DFT results

Crystal, Symmetry, System, Theory, Remark, Result, experiment
SrLaGaO4, I4mm, on the lattice of SrLaAlO4, DFT (PBEsol), -, lowest optical phonon at the zone centre (negative if imaginary) 114.7 cm⁻¹; mean electronic relative permittivity 4.590; long-wavelength refractive index (mean over directions) 2.143; birefringence (extraordinary less ordinary index) 0.046, "unstrained SrLaGaO4 (tetragonal K2NiF4 type, I4/mmm): electronic permittivity 4.05 (single crystal, along c, 10 K, far-infrared reflectance); unstrained SrLaGaO4 (alloy, I4/mmm): refractive index 2.053 (along c, ellipsometry at 488 nm)"
Be2SnPbAs4, "I-4, tetragonal", -, PET-OMAD-S (machine-learned potential), -, lowest optical phonon at the zone centre (negative if imaginary) 66.22 cm⁻¹, -
L21 UNi2In, -, "biaxially strained by +3.6% in the (001) plane, cell otherwise fixed", DFT (PBEsol), -, lowest optical phonon at the zone centre (negative if imaginary) -69.13 cm⁻¹, -
Ir4Mg3Si, "I4/mmm, tetragonal", -, DFT (PBEsol), -, lowest optical phonon at the zone centre (negative if imaginary) 96.95 cm⁻¹, -
AgIn2AsSe2, "I-4m2, tetragonal", -, PET-OMat-S (machine-learned potential), -, lowest optical phonon at the zone centre (negative if imaginary) 34.36 cm⁻¹, -
Ba2PdS, "R-3m, rhombohedral", -, MACE-MPA-0 (machine-learned potential), -, lowest optical phonon at the zone centre (negative if imaginary) 55.67 cm⁻¹, -
Zr5W3, P4/mmm, -, SevenNet-l3i5 (machine-learned potential), doubtful: it relaxed to a cell whose proportions differ from the given one's by over 8%, lowest optical phonon at the zone centre (negative if imaginary) 47.58 cm⁻¹, -
W2GaC, "R3m, rhombohedral", -, PET-OMAD-S (machine-learned potential), -, lowest optical phonon at the zone centre (negative if imaginary) 91.60 cm⁻¹, -
Bi4STe5, "Cm, monoclinic", -, GFN1-xTB (tight binding), -, lowest optical phonon at the zone centre (negative if imaginary) 31.74 cm⁻¹, -
TiNi4S4, "I-42m, tetragonal", -, SevenNet-l3i5 (machine-learned potential), -, lowest optical phonon at the zone centre (negative if imaginary) 52.65 cm⁻¹, -
AlB2-type HfB2, P6/mmm, +1% uniaxial strain along [0001], DFT (PBEsol), -, lowest optical phonon at the zone centre (negative if imaginary) 444.3 cm⁻¹, -
C12H4N4S3, "Pna21, orthorhombic", 3 GPa, r2SCAN+D3(BJ), -, lowest optical phonon at the zone centre (negative if imaginary) 29.44 cm⁻¹, -
HgCdSTe, "R3m, rhombohedral", +1% (0001) biaxial strain, r2SCAN meta-GGA, -, lowest optical phonon at the zone centre (negative if imaginary) 20.40 cm⁻¹, -
LaIrAg, "Imma, orthorhombic", -, DFT (PBEsol), -, lowest optical phonon at the zone centre (negative if imaginary) 38.27 cm⁻¹, -
LuSc2InN4, P2/m, -, MACE-MPA-0 (machine-learned potential), -, lowest optical phonon at the zone centre (negative if imaginary) 112.3 cm⁻¹, -
Ba3Zn2Pb2Ge2, "Cm, monoclinic", -, MACE-MPA-0 (machine-learned potential), -, lowest optical phonon at the zone centre (negative if imaginary) 30.02 cm⁻¹, -
Li7Cu, Fm-3m, -, SevenNet-0 (machine-learned potential), -, lowest optical phonon at the zone centre (negative if imaginary) 84.21 cm⁻¹, -
NaCdI3, R-3, -, r2SCAN meta-GGA, -, lowest optical phonon at the zone centre (negative if imaginary) 38.80 cm⁻¹, -
ZrVS2Se2, P-6m2, -, rVV10, -, lowest optical phonon at the zone centre (negative if imaginary) 18.95 cm⁻¹, -
C8H2Br4O4, "C2/m, monoclinic", -, rVV10, -, lowest optical phonon at the zone centre (negative if imaginary) 45.08 cm⁻¹, -
MgHgZnS3, "P3m1, trigonal", -, PET-OMAD-S+D3(BJ) (machine-learned potential), -, lowest optical phonon at the zone centre (negative if imaginary) 34.42 cm⁻¹, -
ZnPb4S3Se2, "I4/mmm, tetragonal", -, PET-OMAD-S (machine-learned potential), -, lowest optical phonon at the zone centre (negative if imaginary) -144.7 cm⁻¹, -
Sr3Ag2Zn2P4, "P-3m1, trigonal", -, PET-OMat-S (machine-learned potential), -, lowest optical phonon at the zone centre (negative if imaginary) 47.56 cm⁻¹, -
C7H13Cl2N, "P212121, orthorhombic", 0.5 GPa, rVV10, doubtful: the cell isn't fully relaxed, lowest optical phonon at the zone centre (negative if imaginary) 33.59 cm⁻¹, -
Pd2TeSe6, P-31m, -, r2SCAN meta-GGA, -, lowest optical phonon at the zone centre (negative if imaginary) 54.44 cm⁻¹, -
CaPt2GaSi, P4/nmm, -, DFT (PBEsol), -, lowest optical phonon at the zone centre (negative if imaginary) 54.03 cm⁻¹, -
ZrTi3C2Se2, P3m1, -, PET-OMat-S (machine-learned potential), -, lowest optical phonon at the zone centre (negative if imaginary) 114.7 cm⁻¹, -
Ir5Au, "P4/mmm, tetragonal", -, DFT (PBEsol), -, lowest optical phonon at the zone centre (negative if imaginary) 67.83 cm⁻¹, -
Cs2PdF3Cl, Amm2, -, PET-MAD-S 1.6 (machine-learned potential), -, lowest optical phonon at the zone centre (negative if imaginary) 54.35 cm⁻¹, -
MnFe3Ni8, Fmmm, -, MEAM (force field), -, lowest optical phonon at the zone centre (negative if imaginary) 86.07 cm⁻¹, -
Cu7Pb, "I4/mmm, tetragonal", -, r2SCAN meta-GGA, -, lowest optical phonon at the zone centre (negative if imaginary) 54.18 cm⁻¹, -
PbMg7S6Se2, P3m1, -, SevenNet-l3i5 (machine-learned potential), -, lowest optical phonon at the zone centre (negative if imaginary) 12.86 cm⁻¹, -